DFT results

We ran PET-OMat-S (machine-learned potential) on B1 zirconium mononitride (-2.25% biaxial strain in the (001) plane) (remark: without LO-TO splitting) and found that its top zone-centre optical mode is 519 cm⁻¹.
We ran AM05 on hcp yttrium (P6_3/mmc, hexagonal) (+1% biaxial strain in the (0001) plane) (remark: without LO-TO splitting) and found that its top zone-centre optical mode is 159 cm⁻¹.
We ran DFT-PBE on hcp magnesium metal (remark: without LO-TO splitting) and found that its top zone-centre optical mode is 267 cm⁻¹. In experiments on it, the highest zone-centre phonon is 7.23 THz (hcp, 290 K, Γ3+ mode, from force-constant fit to measured phonon data).
We ran DFT-PBEsol on tetragonal PbTiO3 (P4mm) (remark: without LO-TO splitting) and found that its top zone-centre optical mode is 678 cm⁻¹. When PbTiO3 (P4mm) is measured, the highest zone-centre phonon is 794 cm⁻¹ (tetragonal, single crystal, A1(LO3) mode, Raman).
When B2 LiAg is calculated with DFT-PBEsol (remark: without LO-TO splitting), the top zone-centre optical mode is 343 cm⁻¹.
We ran DFT-PBEsol on TiWIrAl (F-43m) (remark: without LO-TO splitting) and found that its top zone-centre optical mode is 322 cm⁻¹.
We ran PET-OMAD-S (machine-learned potential) on C40 chromium disilicide (P6_222, hexagonal) (remark: without LO-TO splitting) and found that its top zone-centre optical mode is 467 cm⁻¹. In the lab, it shows a highest zone-centre phonon of 456 cm⁻¹ (the highest Raman-active mode, at 295 K, by Raman spectroscopy, on a single crystal).
When TiTaNb2N4 (P4mm, tetragonal) is calculated with PET-OMat-S (machine-learned potential) (remark: without LO-TO splitting), the top zone-centre optical mode is 585 cm⁻¹.
When B2 ScRu (Pm-3m) (+1% biaxial strain in the (001) plane) is calculated with DFT-PBE (remark: without LO-TO splitting), the top zone-centre optical mode is 206 cm⁻¹.
When AuCu3-type LaPd3 (-3.6% biaxial strain in the (001) plane, other dimensions held) is calculated with PET-OMAD-S (machine-learned potential) (remark: without LO-TO splitting), the top zone-centre optical mode is 217 cm⁻¹.
We ran DFT-PBEsol on K2PdC2 (P-3m1) (+0.5% uniaxial strain along [0001]) (remark: without LO-TO splitting) and found that its top zone-centre optical mode is 1815 cm⁻¹. In experiments on unstrained K2PdC2 (P-3m1), the highest zone-centre phonon is 1850 cm⁻¹ (powder, Raman).
When zinc(II) oxide (at 4 GPa) is calculated with DFT-PBEsol (remark: without LO-TO splitting), the top zone-centre optical mode is 551 cm⁻¹. As measured, ZnO (P63mc) has a highest zone-centre phonon of 552 cm⁻¹ (the silent B1 mode, at 10 K, by inelastic neutron scattering, on a single crystal).